| Compound | Space group | Case | Functional | Remark | Result | lab value |
|---|---|---|---|---|---|---|
| AlGa3Bi4 | P-43m | - | DFT-PBE | - | formation energy 0.02 eV per atom | - |
| YAl2InN4 | P2/m, #10 | - | DFT-PBEsol | - | bulk modulus 205 GPa | - |
| alpha-PbO | P4/nmm, #129 | - | r²SCAN+rVV10 | doubtful: it includes the strain energy of another functional's geometry | energy relative to the Pbcm structure -4.41 meV/atom | - |
| Pb3ZnS3Se | Pm, #6 | - | PET-MAD-S 1.6+D3(BJ) (machine-learned potential) | without LO-TO splitting | highest zone-center phonon 292 cm⁻¹ | - |
| CeMg2Si2-type BaPd2As2 | - | - | DFT-PBEsol | - | lowest optical phonon at the zone centre (negative if imaginary) 80.90 cm⁻¹ | - |
| Na2CdSnS4 | I-42m, #121 | - | DFT-PBEsol | - | electron effective mass 0.25 electron masses | - |
| VTaC2 | R-3m, #166 | under uniaxial strain of +2.25% in the [0001] direction, other dimensions fixed | DFT-PBE | - | density of states within about 0.2 eV of the Fermi level 0.426 states/eV per atom; mean Fermi velocity 4.707 10⁵ m/s; energy relative to the unstrained cell 8.641 meV/atom; uniaxial stress, positive in tension 12.00 GPa | - |
| Ge4SSe3 | Pm, #6 | - | vdW-DF-cx | - | formation energy -0.36 eV per atom | - |
| ReSeTe | - | ultrathin sheet, same cell size and shape as WSeTe | DFT-r2SCAN | doubtful | work function 3.77 eV | - |
| Ge2SnS2Se | Imm2, #44 | - | DFT (LDA) | - | volume 21.2 Å³ per atom | - |
| TiNbCN | P4/mmm, #123 | - | DFT-PBE | - | formation energy -1.08 eV per atom | - |
| WAg | Pm-3m, #221 | at 2 gigapascals | EAM (force field) | - | volume 16.4 Å³ per atom | - |
| TaN | P63/mmc, #194 | - | DFT-PBE | - | density 15.08 g/cm³; mean distance to the nearest neighbour 2.217 Å; lattice constant a 2.968 Å; lattice constant c 5.630 Å; mean distance from the Ta site to its 6 nearest neighbours 2.217 Å | a = 3.048, c = 4.918 Å (diffraction); TaN (phase not stated): density = 13.8 g/cm³ (given as specific gravity) |
| Cd2Ni2OF6 | Fd-3m | - | DFT-r2SCAN | - | largest spin moment on one atom 1.750 μB | - |
| Na2In2GeS6 | Cc, #9 | ε_[001] = +0.8%, uniaxial | HSE06@PBE | - | computed band gap 3.36 eV | unstrained Na2In2GeS6 (Cc): band gap = 3.17 eV (powder, 298 K, UV-vis diffuse reflectance) |
| NaI | Fm-3m | +1.6% biaxial strain in the (110) plane | PET-OMat-S (machine-learned potential) | - | volume 35.6 Å³ per atom | unstrained NaI (Fm-3m): volume = 33.90 Å³/atom (diffraction) |
| Er3PrFe14Si6 | P6/mmm | - | DFT-PBE | - | lattice constant a 5.135 Å; lattice constant c 15.01 Å | - |
| KLaTi2O6 | Amm2, #38 | ε_[001] = +1%, uniaxial | DFT-PBE | without LO-TO splitting | highest zone-center phonon 711 cm⁻¹ | - |
| KRbCo2F6 | Fm-3m | - | DFT-PBE | - | formation energy -2.15 eV per atom | - |
| Ge3Si3N8 | C2, #5 | -1.2% biaxial strain parallel to (010) | HSE06@PBE | - | computed smallest direct gap 4.462 eV | - |
| InGaAs2 | Cm, #8 | Cm ordering, 61% unlike pairs | DFT-PBE | - | formation energy -0.28 eV per atom | - |
| wurtzite AlP | - | ε_[1-100] = +2%, uniaxial | DFT-PBE | - | static dielectric constant 10.6 | unstrained AlP (zincblende, F-43m): static permittivity = 9.8 (298 K) |
| CaZnO2 | P-6m2, #187 | - | DFT-PBEsol | - | volume 13.8 Å³ per atom | - |
| Co2NiSi6 | P-3m1, #164 | - | MS2 | - | density of states within about 0.2 eV of the Fermi level 0.222 states/eV per atom | - |
| NbSnS4 | - | ultrathin sheet | CHGNet 0.3.0 (machine-learned potential) | - | lowest optical phonon at the zone centre (negative if imaginary) 43.52 cm⁻¹ | - |
| YPtSb | F-43m | +1% biaxial strain in the (001) plane | DFT-PBEsol | - | volume 23.5 Å³ per atom | unstrained YPtSb (F-43m): volume = 23.05 Å³/atom (diffraction) |
| Sr2RuSnO6 | I4/m, #87 | at 10 gigapascals | DFT-PBEsol | - | magnetic moment 0.20 μB per atom | - |
| Ga2Al2P3As | Cm, #8 | - | DFT-PBE | - | shortest distance from Ga to its first shell of neighbours 2.393 Å; longest distance from Ga to its first shell of neighbours 2.468 Å | - |
| wurtzite InP | - | shear strain of +4.5% between the [11-20] and [1-100] directions | GFN1-xTB (tight binding) | - | energy relative to the unstrained cell 4.388 meV/atom; shear stress 1.178 GPa | - |
| BiLuO3 | P3m1 | - | DFT-PBE | - | hole mass (harmonic mean over directions) 0.526 m_e; elastic constant C11 191.7 GPa; elastic constant C12 134.5 GPa; elastic constant C13 96.89 GPa; elastic constant C33 167.0 GPa | - |
| AgCuPdAl | F-43m, #216 | - | LAK | - | density of states within about 0.2 eV of the Fermi level 0.322 states/eV per atom; mean Fermi velocity 11.17 10⁵ m/s | - |
| RuCoIrPtSi8 | Pmm2, #25 | +2.4% biaxial strain parallel to (001) | DFT-r2SCAN | - | density of states within about 0.4 eV of the Fermi level 0.288 states/eV per atom; energy relative to the unstrained cell 14.06 meV/atom; mean in-plane stress, positive in tension 6.648 GPa | - |